Computed values

PBEsol run on NaAuICl (R3m) finished: atomic volume = 34.2 A^3/atom
r2SCAN run on ferroelectric LiTaO3, (10-10) in-plane biaxial strain of +1.6% (remark: doubtful: two programs disagree under PBEsol) finished: low-frequency dielectric constant = 37.3 [lab value: unstrained LiTaO3 (R3c): static permittivity = 45 (single crystal)]
SevenNet-0 (machine-learned potential) run on PdCuGa2 (Fm-3m) finished: formation enthalpy = -0.31 eV/atom
vdW-DF2 run on ZrRhCoAl (F-43m) (remark: not the ground state) finished: lowest Γ-point phonon frequency excluding acoustic modes (imaginary reported as negative) = 161.6 1/cm
HSE06+D3(BJ) run on MgAl2S4 (R-3m) finished: computed lowest direct band-gap energy E_dir = 3.381 eV [lab value: MgAl2S4 (Pnma): optical gap = 4.33 eV (at 13 K, by optical absorption, on a single crystal)]
r2SCAN run on RbK2H2F (I4/mmm) finished: lowest Γ-point phonon frequency excluding acoustic modes (imaginary reported as negative) = 59.18 1/cm, ⟨ε_∞⟩ = 2.392, n_∞ (orientational average) = 1.546, signed birefringence (n_ε − n_ω) = 0.003
HISS run on BaScSiF (P4/nmm), (100) in-plane biaxial strain of -0.75% (remark: doubtful: the k-points may have missed a band edge, or a crossing of bands) finished: computed lowest direct band-gap energy E_dir = 1.671 eV
PBEsol run on LaSeO3Cl (P2_1/m) (remark: without LO-TO splitting) finished: highest-frequency Γ mode without LO–TO splitting = 833 1/cm
PET-OMat-S (machine-learned potential) run on LaAl3 (Pm-3m) finished: atomic volume = 22.0 A^3/atom
HSE06 run on Rh7Co (Fm-3m) (remark: not the ground state) finished: second-order elastic constant C44 = 189.6 GPa, largest atomic spin magnetic moment = 2.515 μB, Poisson's ratio ν_H in the Hill approximation = 0.256, longitudinal acoustic velocity (polycrystalline average) = 6.230 km s⁻¹, aggregate shear-wave velocity V_S = 3.569 km s⁻¹, Debye temperature derived from elastic moduli = 496.3 K
r2SCAN run on YZr2N3 (I4/mmm) finished: atomic volume = 12.8 A^3/atom
rVV10 run on Re3S2SeTe3 (Cm), external pressure of 6 GPa finished: atomic volume = 20.5 A^3/atom